First-principles data

Task: estimate the MACE-MPA-0 (machine-learned potential) result for Pb2TiZrO6 (I4mm).
Answer: V/N 14.2 Å³/atom

Task: estimate the SevenNet-l3i5+D3(BJ) (machine-learned potential) result for Te-I (uniaxial strain ∥ [0001]: +2.4%) (remark: doubtful: it relaxed to a cell whose proportions differ from the given one's by over 8%).
Answer: V/N 31.1 Å³/atom
As measured, unstrained Te (P3121) has a volume of 34.00 Å³/atom (diffraction).

Q: What does SevenNet-0 (machine-learned potential) give for Na2H3CO4F (P21/m) (-1% biaxial strain in the (010) plane)?
A: The V/N is 10.2 Å³/atom.

Q: What does MACE-MPA-0 (machine-learned potential) give for Ge5Si3 (P3m1, #156) (pressurized to 1 GPa)?
A: The V/N is 21.9 Å³/atom.

Q: What does PBEsol give for MoNbN2 (P4/mmm)?
A: The V/N is 10.2 Å³/atom.

Task: estimate the PET-OMat-S (machine-learned potential) result for ZnY2O4 (R3m, #160) (biaxial ε∥ = -4.5%, (11-20) plane).
Answer: V/N 14.2 Å³/atom

Task: estimate the PBE+D3(BJ)-ATM result for Al2GaInN4 (P-6m2, #187) (pressurized to 6 GPa).
Answer: V/N 11.3 Å³/atom

Q: What does EAM (force field) give for CuNi3 (Cmmm, #65)?
A: The V/N is 11.1 Å³/atom.

Q: What does GFN1-xTB (tight binding) give for beta-Si3N4 (pressurized to 10 GPa)?
A: The V/N is 10.8 Å³/atom.
Experiment gives Si3N4 (P63/m) at ambient pressure a volume of 10.39 Å³/atom (150 K, diffraction).

Task: estimate the PET-OMat-S (machine-learned potential) result for Ni2PdCoGe4 (Pm, #6).
Answer: V/N 14.3 Å³/atom

Q: What does PBEsol give for Nb2BiAuO6 (Pmm2, #25)?
A: The V/N is 13.0 Å³/atom.

Task: estimate the MACE-MPA-0 (machine-learned potential) result for Ga2Cd3O6 (R3m, #160) (uniaxial strain ∥ [11-20]: +1.5%).
Answer: V/N 13.8 Å³/atom

Q: What does SevenNet-0 (machine-learned potential) give for Bi3In5 (I4/mcm, #140) (uniaxial strain ∥ [110]: -0.75%)?
A: The V/N is 29.9 Å³/atom.

Q: What does LDA give for WNbO4 (I-4m2, #119) (uniaxial strain ∥ [100]: +2.25%)?
A: The V/N is 10.9 Å³/atom.

Task: estimate the PET-OMat-S (machine-learned potential) result for Ta3WO8 (Cmmm, #65) (biaxial ε∥ = +3%, (001) plane).
Answer: V/N 12.6 Å³/atom

Task: estimate the MACE-MPA-0 (machine-learned potential) result for Cu2CaGeSe4 (I-4, #82).
Answer: V/N 25.1 Å³/atom

Q: What does PBE give for GaScYN3 (P3m1, #156) (biaxial ε∥ = +1.5%, (0001) plane)?
A: The V/N is 12.3 Å³/atom.

Q: What does PBE give for Cd4SnSiO8 (I-4) (-0.75% uniaxial strain along [001])?
A: The V/N is 15.1 Å³/atom.

Task: estimate the PBEsol result for Nb2Ta3C5 (C2/m, #12) (biaxial ε∥ = +2%, (001) plane).
Answer: V/N 11.3 Å³/atom

Task: estimate the rigid-ion Morse (force field) result for Zr2SrCaO6 (Amm2, #38).
Answer: V/N 14.3 Å³/atom

Q: What does PBE+U give for Er2CoO4 (Cmce)?
A: The V/N is 12.3 Å³/atom.

Q: What does PET-OMat-S (machine-learned potential) give for TaNbSi4 (F222, #22)?
A: The V/N is 14.8 Å³/atom.

Q: What does r2SCAN give for defect chalcopyrite HgGa2S4 (I-4)?
A: The V/N is 22.9 Å³/atom.
Experiment gives it a volume of 22.21 Å³/atom (diffraction).

Q: What does LDA give for CaPbTi2O6 (P4mm) (-2.4% uniaxial strain along [110])?
A: The V/N is 11.6 Å³/atom.

Task: estimate the PET-OMat-S (machine-learned potential) result for Cd3P2 (Pn-3m, #224).
Answer: V/N 24.7 Å³/atom
In the lab, Cd3P2 (Pn-3m) shows a volume of 22.25 Å³/atom (diffraction).

Q: What does PBE give for MoWN2 (P-3m1, #164)?
A: The V/N is 10.1 Å³/atom.

Task: estimate the PW91 result for AlInPAs (Pmm2, #25).
Answer: V/N 24.8 Å³/atom

Q: What does PBE give for Ti2SrPbO6 (P4/mmm, #123)?
A: The V/N is 12.4 Å³/atom.

Task: estimate the PET-OMAD-S (machine-learned potential) result for FeSi-type RuSi.
Answer: V/N 12.9 Å³/atom

Task: estimate the PBEsol result for Heusler Pd2MnGe.
Answer: V/N 14.3 Å³/atom

Task: estimate the PET-OMAD-S (machine-learned potential) result for AgZn3 (P-6m2) (+3.6% biaxial strain in the (0001) plane).
Answer: V/N 15.3 Å³/atom

Task: estimate the PW91 result for NbVCB (R3m, #160) (uniaxial strain ∥ [0001]: +1%).
Answer: V/N 10.8 Å³/atom